DFT results

| formula | space group | case | method | remark | result | experiment |
|---|---|---|---|---|---|---|
| Sr₂HfSnO₆ | #123 | at a pressure of 5 GPa | r²SCAN | - | computed minimum vertical band gap 4.172 eV | - |
| InGaAlAs₃ | #156 | under uniaxial strain of +0.75% in the [11-20] direction | GFN1-xTB (tight binding) | - | strain energy per atom 0.259 meV atom⁻¹; uniaxial stress (tension positive) 0.439 GPa | - |
| AlB₃N₂P₂ | #187 | - | rev-vdW-DF2 | - | average volume per atom 13.5 Å3/atom | - |
| BC8 elemental silicon | - | - | PET-OMAD-S (machine-learned potential) | - | K0 85 GPa | bulk modulus 117 GPa (Si-III (bc8), pressure derivative fixed at 5, compression) |
| CsLiTa2O6 | Pmm2 | - | PBEsol | - | theoretical density 5.579 g/cm³; nearest-neighbor distance averaged over all atoms 1.976 Å; lattice parameter along the a axis 3.830 Å; cell length b 7.595 Å; c-axis lattice parameter 6.116 Å; mean bond length between the Cs site and its 12 nearest neighbours 3.351 Å | - |
| Pt₄SiGe₃ | #6 | - | PBE | - | theoretical density 11.59 g/cm³; nearest-neighbor distance averaged over all atoms 2.450 Å; lattice parameter along the a axis 5.525 Å; cell length b 3.777 Å; c-axis lattice parameter 7.133 Å; cell angle beta (conventional cell) 99.01 ° | - |
| Pt₂NiCuAl₅ | #156 | at a pressure of 4.5 GPa | PBE | - | DOS within ~0.2 eV of EF 0.504 states/eV per atom | - |
| W₃MoO₁₂ | #8 | under uniaxial strain of +2.4% in the [100] direction | r²SCAN | - | longest Mo–neighbour distance in the first coordination sphere 1.763 Å; mean strain normal to the load axis -0.922 % | - |
| wurtzite zinc monoselenide | #186 | (0001) in-plane biaxial strain of +1.5% | Stillinger-Weber (force field) | - | average volume per atom 23.2 Å3/atom | unstrained ZnSe (P63mc): volume 22.39 Å³/atom (diffraction) |
| Ru₃Sb₄ | #12 | +2.25% uniaxial deformation along [010], cell otherwise fixed | PET-OMAD-S (machine-learned potential) | - | strain energy per atom 6.413 meV atom⁻¹; uniaxial stress (tension positive) 4.591 GPa | - |
| ZrMoS₅ | #6 | at a pressure of 6 GPa | r²SCAN | doubtful | DOS within ~0.2 eV of EF 0.105 states/eV per atom | - |
| Sr2CdGeO5 | Pmm2 | on the lattice of Ba2CdGeO5 | r²SCAN+rVV10 | - | DOS within ~0.2 eV of EF 0.133 states/eV per atom | - |
| trigonal elemental selenium | - | - | PBE | without LO-TO splitting | highest phonon wavenumber at q = 0 (without LO–TO splitting) 228 cm-1 | highest zone-centre phonon 237 cm⁻¹ (trigonal, A1 mode, Raman scattering) |
| Ga₄P₂AsSb | #160 | - | MACE-MPA-0 (machine-learned potential) | without LO-TO splitting | highest phonon wavenumber at q = 0 (without LO–TO splitting) 350 cm-1 | - |
| FeCoPtNi | #47 | - | EAM (force field) | without LO-TO splitting | highest phonon wavenumber at q = 0 (without LO–TO splitting) 278 cm-1 | - |
| La₂Co₂O₃Se₂ | #139 | alternating spin-up and spin-down (101) planes | PBEsol | - | maximum site-projected spin moment 1.527 Bohr magnetons | La2Co2O3Se2 (I4/mmm): ordered moment 3.29 μB (for Co, neutron powder diffraction) |